Simulation summary

PET-MAD-S 1.6 (machine-learned potential) predicts that ordered Hg0.5Zn0.5Se (space group Cm) (at a pressure of 4 GPa) has a cell volume per atom of 24.3 A^3/atom.
DFT-PBEsol gives Li2AlBSe4 (space group I-4) a cell volume per atom of 20.2 A^3/atom.
DFT-PBEsol gives B2 LiPd ((111) in-plane biaxial strain of +2%) a cell volume per atom of 13.0 A^3/atom. Measurements on unstrained LiPd (Pm-3m) find a volume of 13.31 Å³/atom (diffraction).
hybrid DFT (HSE06) gives BaSiS3 (space group C2/m) a cell volume per atom of 25.6 A^3/atom.
MS-B86bl predicts that TiAuZnGa (space group Pmmm) has a cell volume per atom of 15.6 A^3/atom.
DFT-PBEsol gives Ga4P2AsSb (space group P3m1) (-1% uniaxial strain along [1-100]) a cell volume per atom of 22.6 A^3/atom.
DFT (r2SCAN) predicts that HfGa2Al3 (space group P-4m2) has a cell volume per atom of 17.7 A^3/atom.
DFT-PBEsol predicts that beta-hafnium molybdate ((001) in-plane biaxial strain of +2%) has a cell volume per atom of 13.1 A^3/atom.
LAK gives TiTaW4 (space group Cmmm) a cell volume per atom of 16.7 A^3/atom.
GAM predicts that SrPd2Pt2Ag (space group Imm2) has a cell volume per atom of 19.9 A^3/atom.
hybrid DFT (HSE06) predicts that GaNbO4 (space group C2/m) (+1.5% biaxial strain in the (010) plane) has a cell volume per atom of 12.6 A^3/atom. As measured, unstrained GaNbO4 (C2) has a volume of 12.59 Å³/atom (diffraction).
mBEEF predicts that Mo3Rh2Co (space group P-6m2) (at a pressure of 8 GPa) has a cell volume per atom of 13.4 A^3/atom.